ordered Ge1.5Si1.5N4 (space group P-6), biaxially strained by -3% in the (0001) plane / DFT-PBEsol / volume 11 Å3/atom
Mn3Al (space group I4/mmm), +2% (001) biaxial strain, out-of-plane dimension fixed / DFT-r2SCAN / net spin moment 0.5 Bohr magnetons per atom
CuGaO2 (space group P3m1) / DFT-PBE / frequency of the lowest Γ-point optical mode (negative values denote imaginary frequencies) 58.88 cm-1
cubic HfO2 (space group Fm-3m) / DFT-PBE / hole effective mass mh* harmonically averaged over directions 0.723 m_0 / polycrystalline shear modulus in the Voigt-Reuss-Hill approximation 113.0 GPa / polycrystalline Young's modulus (Hill) 295.0 GPa / c11 563.8 GPa / c12 96.22 GPa; vs expt.: HfO2 (P21/c): shear modulus = 109.2 GPa (powder, sonic resonance at room temperature); HfO2 (monoclinic, P21/c): Young's modulus = 240 GPa (298 K)
Li8VO6 (space group R-3), biaxially strained by +2.25% in the (0001) plane / CHGNet 0.3.0 (machine-learned potential) / strain-induced change in total energy 4.279 meV per atom / average in-plane normal stress (+ tensile, − compressive) 3.495 GPa
MgZrCSe (space group P3m1) / r²SCAN+SOC / volume 22 Å3/atom
CrNiAs (space group P-62m) / AM05 (remark: doubtful) / density of states within about 0.2 eV of the Fermi energy 0.501 states/eV per atom / spin polarisation near the Fermi level 47.34 %
BaZrO2 (space group R3m) / DFT-PBE / volume 21 Å3/atom
RhCu3 (space group Cmmm), biaxially strained by -0.75% in the (001) plane / DFT-r2SCAN / calculated energy band gap 0.0 eV
tin (space group Immm) / rVV10 / volume 29 Å3/atom; vs expt.: Sn (I41/amd): volume = 27.06 Å³/atom (298 K, diffraction)
GeBiSbS4 (space group I-4m2), at 4 GPa / mBJ / calculated energy band gap 0.0 eV
GaAl2 (space group P-3m1) / SCAN / volume 16 Å3/atom
BN (space group Fmm2) / r²SCAN+rVV10 / volume 9 Å3/atom; vs expt.: BN (F-43m): volume = 5.91 Å³/atom (diffraction)
bronze-phase titania, uniaxial [010] strain of -1% / DFT-r2SCAN / CBM effective mass 2.04 m_0; vs expt.: unstrained TiO2 (anatase, I41/amd): electron mass = 1 m_e (single crystal)
MgCdZn2O4 (space group P4mm) / rev-vdW-DF2 / density of states within about 0.2 eV of the Fermi energy 0.063 states/eV per atom
ordered Sn0.5Si0.5C (space group P3m1), ordered P3m1 structure with 38% unlike-atom pairs / PBE+D3 (remark: doubtful: it includes the strain energy of another functional's geometry) / total energy with respect to the P3m1 configuration with 25% unlike-atom pairs -8.540 meV per atom